| Compound | Space group | System | observed | Theory | V/N [Å3/atom] |
|---|---|---|---|---|---|
| GaAl4N2As3 | #119 | at 12 GPa | - | r²SCAN-L | 15.3 |
| L12 Fe3Ga | #221 | -0.75% uniaxial strain along [111] | unstrained Fe3Ga (Pm-3m): volume 12.45 Å³/atom (diffraction) | MACE-MPA-0 (machine-learned potential) | 12.2 |